Formula & Space group & System & Method & Remark & Result & observed \\
\hline
WMo2ReSe8 & Pm & ultrathin sheet, 3 ML & rVV10 & - & density of states N(E) averaged over approximately EF ± 0.2 eV 0.575 states/eV per atom & - \\
MgZn3Te4 & P3m1 & (11-20) surface, 8.7 Å film & r2SCAN+rVV10 & - & ionization energy 5.77 eV & - \\
Al6BAs7 & R3m & V_B[0] defect, 56-site supercell & r2SCANh & - & total spin magnetic moment of the cell 1 μB; maximum local spin moment 0.078 μB & - \\
Pd2Sn & Pnma & Co substituting for Sn, 1 in 8 & hybrid DFT (HSE06) & - & density of states N(E) averaged over approximately EF ± 0.4 eV 0.252 states/eV per atom; DOS spin polarization near EF -3.24 %; total spin magnetic moment of the cell 2.794 μB; maximum local spin moment 2.607 μB & - \\
tetragonal zircon BiVO4 & - & - & PET-OMat-S+D3(BJ) (machine-learned potential) & - & volume 14.6 Å^3/atom & volume 14.63 Å³/atom (diffraction) \\
BaCaPt2Ga2 & P-3m1 & Ca_Ga[0] defect, 24-atom supercell, referenced to the pure elements & OFR2 & doubtful: it includes the strain energy of another functional's geometry & formation energy 0.89 eV & - \\
ordered Sr0.5Ca0.5Si2 & P-3m1 & Na_Ca defect, site fraction 1/4 & DFT (PBEsol) & - & density of states N(E) averaged over approximately EF ± 0.4 eV 0.223 states/eV per atom & - \\
Sc2CoAl8 & P4/mmm & - & DFT (r2SCAN) & - & density of states N(E) averaged over approximately EF ± 0.4 eV 0.305 states/eV per atom & - \\
Pb8Te & I4/mmm & (001) facet, 5.0 Å thick & HSEsol & doubtful & E_vac − EF 3.75 eV & - \\
Y5CuGa4 & P4/mmm & (101) facet, 3.4 Å thick & DFT (r2SCAN) & - & surface formation energy 1.34 J m⁻² & - \\
TaW2Mo & Fm-3m & neutral Ta vacancy, 32-atom cell & DFT (r2SCAN) & - & density of states N(E) averaged over approximately EF ± 0.4 eV 0.553 states/eV per atom & - \\
Au2Ag3In2 & C2/m & - & DFT (r2SCAN) & - & formation energy -0.10 eV/atom & - \\
ordered Sr0.8Ca0.2S & I4/mmm & (100) facet, 8.4 Å thick & DFT (PBEsol) & - & ionization energy 4.24 eV & - \\
Y5Ir2Sb & Fmmm & - & DFT (r2SCAN) & - & unit-cell parameter a 10.98 Å; lattice parameter b 10.98 Å; c-axis lattice parameter 13.45 Å & - \\
CePd2Al3 & P6/mmm & - & DFT (r2SCAN) & - & density of states N(E) averaged over approximately EF ± 0.4 eV 0.925 states/eV per atom; DOS spin polarization near EF 48.30 %; maximum local spin moment 0.707 μB & ordered moment 0.47 μB (for Ce, at a low temperature, by neutron diffraction, on an annealed polycrystal) \\
Ti2Cr2CN3 & R-3m & (11-20) facet, 7.4 Å thick & DFT (PBEsol) & doubtful & net spin moment 0.04 Bohr magnetons per atom & - \\
HfTiV2N4 & R3m & (11-20) facet, 6.0 Å thick & MACE-MPA-0 (machine-learned potential) & - & surface formation energy 1.97 J m⁻² & - \\
Hf2Sn2S7Se & P3m1 & V_Sn[0] defect (next to 3 S and 3 Se), 36-atom supercell, referenced to the pure elements & r2SCAN+D3(BJ) & - & formation energy 3.00 eV & - \\
BaPtAl2 & Cmcm & - & DFT (r2SCAN) & - & calculated E_gap 0.00 eV & - \\
TbTlSe2 & R-3m & - & DFT (PBEsol) & - & mean Fermi velocity ⟨vF⟩ 0.336 10⁵ m/s; DOS spin polarization near EF -98.62 %; maximum local spin moment 5.847 μB & - \\
MnCoZn2 & P4mm & Zn_Mn[0] defect, 32-site supercell & optPBE-vdW & - & density of states N(E) averaged over approximately EF ± 0.4 eV 0.777 states/eV per atom; DOS spin polarization near EF -14.07 %; total spin magnetic moment of the cell 0.675 μB; maximum local spin moment 2.887 μB & - \\
KTlCl2 & R-3m & V_K[0] defect, 28-atom supercell, referenced to the pure elements & DFT (r2SCAN) & - & formation energy 4.91 eV & - \\
phi-AgIn2 & I4/mcm & - & HSE03 & - & calculated E_gap 0.00 eV & band gap 0 eV (C16, a metal, no gap) \\
parkerite-type Ni3Bi2Se2 & - & Se_Bi[0] defect (site 1 of 2), 28-atom supercell, referenced to the pure elements & DFT (PBEsol) & - & formation energy 0.17 eV & - \\
NbW3Mo2 & Imma & (001) facet, 9.0 Å thick & DFT (PBEsol) & - & E_vac − EF 4.71 eV & - \\
famatinite-type Cu3AsSe4 & - & Fe_As defect, site fraction 1/4 & DFT (PBEsol) & - & density of states N(E) averaged over approximately EF ± 0.4 eV 0.456 states/eV per atom; DOS spin polarization near EF 2.38 %; total spin magnetic moment of the cell 2.571 μB; maximum local spin moment 2.700 μB & - \\
RhCu2 & P-3m1 & (0001) facet, 12.5 Å thick & hybrid DFT (HSE06) & - & density of states N(E) averaged over approximately EF ± 0.2 eV 0.530 states/eV per atom & - \\
PbVAsO6 & P312 & (11-20) facet, 7.5 Å thick & DFT (r2SCAN) & - & surface formation energy 0.47 J m⁻² & - \\
Mg2Ag3In & Cmmm & C_i[0] defect, 36-site supercell & hybrid DFT (HSE06) & - & density of states N(E) averaged over approximately EF ± 0.4 eV 0.231 states/eV per atom & - \\
WPd2 & Immm & (100) facet, 5.5 Å thick & EAM (force field) & - & surface formation energy 2.06 J m⁻² & - \\
ordered Zr0.5Ti0.5Se2 & P2/m & Nb_Zr defect, site fraction 1/4 & rVV10 & - & ΔE_sub 1.70 eV & - \\
ZnCo3Te4O12 & P-1 & - & DFT (PBEsol) & not the ground state & net spin moment 0.45 Bohr magnetons per atom & - \\